DFT results

calcium magnesium fluoride (CaMg2F6) (P-31m)
functional: HSE06
computed band-gap energy: 9.61 eV

intermetallic Zr2TcOs (Fm-3m), wavelength: 633, thickness: 10
functional: r²SCAN
smallest principal plasma frequency ħω_p: 6.46 eV
633 nm reflectivity: 47 %
plasmonic quality factor −ε1/ε2 at 633 nm: 0.00
color coordinate L*: 78
red–green coordinate a*: -3
CIELAB b*: -4

magnesium scandium tantalum oxide (Mg2ScTaO6) (R-3)
functional: HSE06
computed minimum direct band gap: 6.21 eV

SrNiP (P-6m2)
functional: r²SCAN
ρ_calc: 4.95 g cm⁻³
E_compound − E_competing phases: 51 meV atom⁻¹
atomisation energy per atom: 4.23 eV/atom
total density of states (TDOS) at EF: 0.53 per eV per atom

BaBr2Cl4 (I422)
functional: HSE06
computed band-gap energy: 3.19 eV

A15 Nb3Sn (Pm-3n), without spin polarization
functional: r²SCAN
V/N: 18.6 Å³/atom
measured: Nb3Sn (Pm-3n): volume 18.42 Å³/atom (diffraction)

titanium arsenide (TiAs2) (I4/mcm)
functional: r²SCAN
ρ_calc: 6.41 g cm⁻³
E_compound − E_competing phases: 53 meV atom⁻¹
atomisation energy per atom: 4.13 eV/atom
total density of states (TDOS) at EF: 0.17 per eV per atom

cesium titanium sulfide (Cs2TiS3) (Cmcm)
functional: r2SCAN+rVV10
V/N: 30.6 Å³/atom

Cs2NaSbSe4 (I-42m)
functional: r2SCAN+rVV10
formation enthalpy: -1.00 eV/atom

BiTeBr (P3m1)
functional: vdW-DF3-opt2
formation enthalpy: -0.48 eV/atom
measured: formation enthalpy -127.2 kJ/mol (298 K, from decomposition vapour pressure data)

VO(PO4) (P4/n), temperature: 300
functional: Boltzmann equation in PET-MAD, on a structure that the potential relaxed and DFT didn't
average κL at room temperature (MLIP, BTE): 7.86 W/m·K
lattice thermal conductivity along the most conductive direction at room temperature from the Boltzmann transport equation with a machine-learned potential: 10.57 W/m·K
MLIP-BTE phonon thermal conductivity at room temperature, minimised over all directions: 2.44 W/m·K
κL anisotropy (max/min) at room temperature from the phonon BTE with an ML potential: 4.32
MLIP-BTE average κ_lat at room temperature with no isotope scattering: 7.87 W/m·K
MLIP-BTE average phonon linewidth normalized by frequency at room temperature: 1.7 %

intermetallic SrAu5 (F-43m)
functional: r²SCAN
magnetic moment: 0.00 μ_B/atom

intermetallic TaNi3 (Pmmn)
functional: r²SCAN
ρ_calc: 12.36 g cm⁻³
E_compound − E_competing phases: -68 meV atom⁻¹
atomisation energy per atom: 5.82 eV/atom
total density of states (TDOS) at EF: 0.59 per eV per atom

zirconium rhodium nitride (Zr5Rh3N) (P63/mcm)
functional: a learned potential, quasi-harmonic to first order, on a structure that the potential relaxed and DFT didn't
αc (300 K, MLIP): 16.8 ppm/K

intermetallic ThPb3 (Pm-3m)
functional: r²SCAN
V/N: 29.3 Å³/atom
measured: volume 28.61 Å³/atom (diffraction)

InAlSiS4 (I222)
functional: r2SCAN with independent particles and HSE06's gap
ε∞ (IPA): 5.05
Abbe value: 14.4
spread in the absorption edge across light polarizations: 0.19 eV
linear absorption coefficient at a wavelength of 589 nm: 0.00 per μm

Li3ScAs2 (P-3m1)
functional: r²SCAN
V/N: 16.0 Å³/atom

cubic Laves phase UOs2
functional: r²SCAN
largest local moment: 1.90 Bohr magnetons
magnetic polarization J: 0.44 T
modulus of the electron spin polarization P(EF): 54 %
E(lowest non-FM order) − E(FM): 36 meV per magnetic atom

sodium hafnium selenide (Na2HfSe3) (C2/m)
functional: r2SCAN+rVV10
wavenumber of the lowest optical phonon at the Γ point: 56 cm-1
maximum zone-center phonon frequency with LO-TO splitting: 246 cm-1

Na13Li7As (P4/mmm)
functional: r²SCAN
V/N: 30.0 Å³/atom

intermetallic SrAu2Al2 (I4/mmm)
functional: r²SCAN
ρ_calc: 8.19 g cm⁻³
E_compound − E_competing phases: 81 meV atom⁻¹
total density of states (TDOS) at EF: 0.48 per eV per atom

mercury thallium phosphide (HgTl4P2) (R-3m)
functional: r²SCAN
V/N: 30.0 Å³/atom

K2NaBP2 (Immm)
functional: r2SCAN+rVV10
V/N: 27.1 Å³/atom
measured: K2NaBP2 (C2/m): volume 27.16 Å³/atom (diffraction)

bismuth niobium sulfide (BiNbS2) (P-6m2)
functional: r2SCAN+rVV10
ρ_calc: 7.02 g cm⁻³
E_compound − E_competing phases: 8 meV atom⁻¹
atomisation energy per atom: 4.84 eV/atom
total density of states (TDOS) at EF: 0.16 per eV per atom